Within HISS, the (001) surface of orthorhombic BiAsS$_{3}$ [Pnma, orthorhombic] (film 13.0 angstroms in thickness) is found to have a calculated lowest direct bandgap of 1.928 eV.
Within HSE06, the (100) surface of orthorhombic GaAlNAs [Pmn2$_{1}$, orthorhombic] (film 13.9 angstroms in thickness) is found to have a calculated lowest direct bandgap of 1.488 eV.
Within PBEsol, the (100) surface of tetragonal TaAsO$_{5}$ [P4/n, tetragonal] (film 13.3 angstroms in thickness) is found to have a calculated lowest direct bandgap of 2.836 eV.
Within HISS, Rb₂NaLaF₆ [I4/m, tetragonal] is found to have a calculated lowest direct bandgap of 9.649 eV.
Within LDA, the (001) surface of low-temperature orthorhombic NaCN [Pmmn] (19.4 Å film) is found to have a calculated lowest direct bandgap of 4.114 eV.
Within r2SCAN, the (11$\bar{2}$0) surface of rhombohedral Ra$_{2}$AsI [R$\bar{3}$m, rhombohedral] (film 4.9 angstroms in thickness) is found to have a calculated lowest direct bandgap of 1.337 eV.
The (001) surface of FeAsSe [P21/c] (10.8 Å film) was studied in HISS, where its calculated lowest direct bandgap equals 1.829 eV. As measured, bulk FeAsSe (arsenopyrite type, P21/c) has a band gap of 0.6 eV (ceramic, thermal gap, from resistivity at 600-900 K, resistivity vs temperature).
The (100) surface of tetragonal ordered Mg$_{0.2}$Hg$_{0.4}$Zn$_{0.4}$Te [I$\bar{4}$m2, tetragonal] (film 4.5 angstroms in thickness) was studied in HSE06, where its calculated lowest direct bandgap equals 2.240 eV.
Within r²SCAN+D3(BJ), a two-dimensional (2D) nanosheet of beta-InSe (2L) is found to have a calculated lowest direct bandgap of 1.549 eV. In the lab, InSe (P63/mmc) shows a band gap of 1.34 eV (as the energy of the lowest free exciton, at 17 K, by optical absorption, on a single crystal).
A sheet of Hf2S3Se [Pm] (2 layers) was studied in rVV10, where its calculated lowest direct bandgap equals 0.929 eV.
orthorhombic GeO$_{2}$ [Pna2$_{1}$, orthorhombic] was studied in PBEsol, where its calculated lowest direct bandgap equals 3.706 eV. As measured, GeO2 (rutile, P42/mnm) has a band gap of 4.68 eV.
Within HISS, a (100)-oriented film of Ba$_{2}$SrS$_{3}$ (~11 Å thick ({110} of the parent cubic lattice), outermost Ba replaced by Ca) is found to have a calculated lowest direct bandgap of 2.956 eV.
A two-dimensional (2D) nanosheet of monoclinic ordered BiSbS$_{0.5}$Te$_{2.5}$ [P2/m, monoclinic] (1L) was studied in HSE06+D3, where its calculated lowest direct bandgap equals 1.393 eV and its directionally averaged hole effective mass (harmonic mean) equals 0.510 m_0.
The (010) surface of monoclinic Ba$_{2}$CaMoO$_{6}$ [C2/m, monoclinic] (film 11.7 angstroms in thickness) was studied in HSE06, where its calculated lowest direct bandgap equals 3.575 eV.
The (100) surface of Li2MgTiO4 [I-4m2] (10.1 Å film) was studied in WC, where its calculated lowest direct bandgap equals 2.059 eV.
hexagonal ScSH [P$\bar{6}$m2, hexagonal] was studied in HSE03, where its calculated lowest direct bandgap equals 1.533 eV.
The (11$\bar{2}$0) surface of rhombohedral ordered Ga$_{0.8}$Al$_{0.2}$P$_{0.2}$Sb$_{0.8}$ [R3m, rhombohedral] (film 8.5 angstroms in thickness) was studied in HSE06, where its calculated lowest direct bandgap equals 1.567 eV.
Within r2SCAN, the (100) surface of orthorhombic ordered AgTe$_{0.5}$S$_{0.5}$ [Cmc2$_{1}$, orthorhombic] (film 11.1 angstroms in thickness) is found to have a calculated lowest direct bandgap of 0.622 eV.
Within r2SCAN, the (11-20) surface of LaAuO [R-3m] (6.1 Å film) is found to have a calculated lowest direct bandgap of 1.341 eV.
Within PBEsol, the (100) surface of YHOSe [P21/m] (5.1 Å film) is found to have a calculated lowest direct bandgap of 2.674 eV.
The (001) surface of monoclinic BaAs$_{3}$ [P2$_{1}$/c, monoclinic] (film 8.5 angstroms in thickness) was studied in r2SCAN, where its calculated lowest direct bandgap equals 0.634 eV.
Within HSE06, the (101) surface of tetragonal PdSe [P4$_{2}$/mmc, tetragonal] (film 12.7 angstroms in thickness) (remark: doubtful) is found to have a calculated lowest direct bandgap of 0.964 eV.
The (11$\bar{2}$0) surface of trigonal ordered Mg$_{0.5}$Zn$_{0.5}$S [P3m1, trigonal] (film 5.8 angstroms in thickness) was studied in HSE12, where its calculated lowest direct bandgap equals 4.434 eV.
The (001) surface of monoclinic RbNaZnS$_{2}$ [C2/c, monoclinic] (film 10.6 angstroms in thickness) was studied in PBEsol, where its calculated lowest direct bandgap equals 2.192 eV.